{"formula": "WMo2Si6", "sg": "C222, orthorhombic", "case": "-1.5% (001) biaxial strain", "xc": "DFT (PBE)", "volume [Å³ per atom]": 13}
{"formula": "Hf2CrMoN4", "sg": "P4mm, tetragonal", "xc": "PET-OMat-S (machine-learned potential)", "remark": "not the ground state", "volume [Å³ per atom]": 11}
{"formula": "TiSnF8", "case": "freestanding sheet, in-plane ε_xx = ε_yy = -2%", "xc": "DFT (PBE)", "energy relative to the unstrained cell [meV/atom]": 9.888, "mean in-plane stress, positive in tension [N/m]": -2.440}
{"formula": "InScN2", "sg": "P3m1, trigonal", "xc": "DFT (LDA)", "elastic constant C13 [GPa]": 126.2, "elastic constant C33 [GPa]": 84.67, "elastic constant C44 [GPa]": 69.04}
{"formula": "SiSn", "sg": "P2/c, monoclinic", "xc": "optB88-vdW", "remark": "doubtful: it includes the strain energy of another functional's geometry", "formation energy [eV per atom]": 0.3}
{"formula": "La-123 (Ba2LaCu3O7)", "case": "+3% (001) biaxial strain", "xc": "DFT (PBE)", "volume [Å³ per atom]": 15}
{"formula": "ZrV5CN5", "sg": "P3m1, trigonal", "case": "+2% biaxial strain in (0001), no Poisson relaxation", "xc": "DFT (PBEsol)", "density of states within about 0.4 eV of the Fermi level [states/eV per atom]": 0.500, "energy relative to the unstrained cell [meV/atom]": 15.69, "mean in-plane stress, positive in tension [GPa]": 13.56}
{"formula": "Mo2S3Se", "sg": "P3m1, trigonal", "case": "under uniaxial strain of -3% in the [0001] direction, other dimensions fixed", "xc": "PBE0@PBE", "calculated band gap [eV]": 1.6, "experiment": "Mo2S3Se (alloy, P63/mmc): optical gap = 1.79 eV (1 layer, photoluminescence)"}